Simulation summary

Q: What does HSE06 give for orthorhombic Cs2RbTaS2Se2 (Cmm2)?
A: The atomic volume is 38.5 Å³/atom.

Task: estimate the r2SCAN result for HfNiGe$_{2}$ (Pmn2$_{1}$, No. 31).
Answer: distance from Ge to its farthest first-shell neighbor 3.057 angstrom

Task: estimate the PBEsol result for SrIn$_{2}$SnO$_{6}$ (R-3, No. 148).
Answer: effective mass of electrons 0.32 m_0

Task: estimate the WC result for TaMo$_{2}$CN$_{2}$ (P3m1, No. 156) (remark: doubtful: it includes the strain energy of another functional's geometry).
Answer: formation energy per atom -0.62 eV per atom

Task: estimate the r²SCAN+D3(BJ) result for C$_{7}$H$_{3}$ClN$_{2}$O$_{2}$ (P-1, No. 2) (at 6 GPa).
Answer: cell parameter a 6.688 angstrom, length of lattice vector b 6.575 angstrom, lattice parameter c 7.362 angstrom, density ρ 2.091 g/cm3, mean distance to the closest neighbouring atom 1.218 angstrom and d$_{min}$(N–first shell) 1.154 angstrom
In experiments on C7H3ClN2O2 (P-1), a = 7.226, b = 7.761, c = 7.797 Å (single crystal, 294 K, single-crystal X-ray diffraction, on the paper's own axes).

Task: estimate the PBEsol result for VMnFeIn (F-43m, No. 216) (on the lattice of VMnFeAl).
Answer: N(E) within ~0.2 eV of E$_{F}$ 0.676 states/eV per atom, mean Fermi speed 1.996 10⁵ m/s, spin polarization P close to the Fermi level -74.03 % and maximum spin magnetic moment on a single atom 0.751 μ_B

Q: What does r²SCAN+D3(BJ) give for C$_{3}$H$_{3}$IN$_{2}$O$_{3}$ (P2$_{1}$/m, No. 11) (at 3 GPa)?
A: The cell parameter a is 6.463 angstrom, the length of lattice vector b is 5.944 angstrom, the lattice parameter c is 7.080 angstrom, the density ρ is 3.074 g/cm3, the mean distance to the closest neighbouring atom is 1.286 angstrom and the d$_{min}$(H–first shell) is 1.080 angstrom.

Task: estimate the PBEsol result for HfNi$_{4}$Hg (F-43m, No. 216).
Answer: calculated band-gap energy 0.00 eV